DFT results

Task: estimate the HSE06 result for CaPtZn3 (Cmcm).
Answer: computed bandgap 0.00 eV

Task: estimate the SG4 result for Ba2Y2Te3SeH2 (Fmmm).
Answer: computed bandgap 0.80 eV

Task: estimate the HSE06+D3 result for HfZr2Pt2Se10 (C2/m).
Answer: computed bandgap 1.03 eV

Q: What does HISS give for Sb6SSe3Te5 (Cm)?
A: The computed bandgap is 0.59 eV.

Q: What does HSE06 give for a (1 1 0) slab of NiZnAl4 (I4_1/amd) (10.2-Å-thick slab)?
A: The computed bandgap is 0.00 eV.

Q: What does HSE06 give for a (0 1 0) slab of Ag2H2F5 (Immm) (4.8-Å-thick slab)?
A: The computed bandgap is 0.00 eV.

Task: estimate the HISS result for a (10-10) slab of Y3CuAl3Si2 (P-62m) (11.9-Å-thick slab).
Answer: computed bandgap 0.00 eV

Q: What does HISS give for Hf2TiSi2 (P4/mbm)?
A: The computed bandgap is 0.00 eV.

Task: estimate the RS-DDH result for Ba4Sr2N3H3 (C2/m).
Answer: computed bandgap 2.82 eV

Q: What does HSE06 give for Cu3AgSi2S2Se4 (P1)?
A: The computed bandgap is 1.90 eV.

Q: What does HSE06 give for CaIn2SnBi2 (Pmc2_1)?
A: The computed bandgap is 0.00 eV.

Task: estimate the HSE06 result for Zr2NbRh (P4/mmm).
Answer: computed bandgap 0.00 eV

Task: estimate the LDA result for a (1 1 0) slab of BNbO4 (F-43m) (8.1-Å-thick slab).
Answer: computed bandgap 0.59 eV

Q: What does HSE06 give for the (001) surface of LaIrGe (P213) (6.5 Å film)?
A: The computed bandgap is 0.00 eV.
Experimentally, bulk LaIrGe (tI12 (LaPtSi), I41md) has a band gap of 0 eV (a metal, no gap).

Task: estimate the WC result for PbSbO2I (Cmcm).
Answer: computed bandgap 1.64 eV
When PbSbO2I (alloy, I4/mmm) is measured, the band gap is 2.48 eV (UV/Vis diffuse reflectance).

Q: What does PBEsol give for a (11-20) slab of calcium nitride (Ca3N2) (P-3m1) (9.6-Å-thick slab)?
A: The computed bandgap is 0.70 eV.
Experimentally, bulk Ca3N2 (α, anti-bixbyite, Ia-3) has a band gap of 1.55 eV.

Task: estimate the LDA result for VCrRu2 (P4/mmm).
Answer: computed bandgap 0.00 eV

Q: What does HSE06 give for Ba2ThAg2Se5 (C2/m)?
A: The computed bandgap is 1.81 eV.

Q: What does r2SCAN give for a (1 1 0) slab of Sc2CoIn (P4/mmm) (4.5-Å-thick slab)?
A: The computed bandgap is 0.00 eV.

Q: What does MGGAC give for B3AlNAsP2 (Pm)?
A: The computed bandgap is 0.68 eV.

Q: What does HSE06 give for Pd3AgZn (C2/m)?
A: The computed bandgap is 0.00 eV.

Task: estimate the WC result for the (010) surface of Hf2ZrIn3 (Cmmm) (6.6 Å film).
Answer: computed bandgap 0.00 eV

Task: estimate the BEEF-vdW result for calcium titanium sulfide (CaTiS3) (I4/mcm) (remark: doubtful: the gap is so narrow that the bands may be crossed or inverted).
Answer: computed bandgap 0.04 eV

Task: estimate the SCAN+rVV10 result for Cu2ReCo3Si3 (Amm2).
Answer: computed bandgap 0.00 eV

Q: What does r2SCAN give for a (11-20) slab of Mo2CrRuN4 (P3m1) (7.0-Å-thick slab)?
A: The computed bandgap is 0.00 eV.

Q: What does PBEsol give for a (0 0 1) slab of powellite (calcium molybdate) (11.3-Å-thick slab)?
A: The computed bandgap is 3.29 eV.
Experiment gives bulk CaMoO4 (I41/a) a band gap of 3.87 eV (powder, optical band gap).

Task: estimate the HSE06 result for MgZn4SeTe4 (Cm).
Answer: computed bandgap 1.71 eV

Q: What does r2SCAN+D3(BJ) give for a (1 1 0) slab of silver astatide (AgAt) (F-43m) (7.0-Å-thick slab)?
A: The computed bandgap is 1.83 eV.

Task: estimate the HSE06 result for a (1 0 0) slab of Ti2In5 (P4/mbm) (5.0-Å-thick slab).
Answer: computed bandgap 0.00 eV
In the lab, bulk Ti2In5 (P4/mbm) shows a band gap of 0 eV (metallic, no gap).

Q: What does evGW0@r2SCAN give for boron monoselenide (BSe) (Fmm2)?
A: The computed bandgap is 3.19 eV.

Q: What does HSE06 give for a (11-20) slab of V3Ru4Zn (R-3m) (6.3-Å-thick slab)?
A: The computed bandgap is 0.00 eV.

Task: estimate the HSE06 result for a (11-20) slab of TiMoC (R3m) (9.1-Å-thick slab).
Answer: computed bandgap 0.00 eV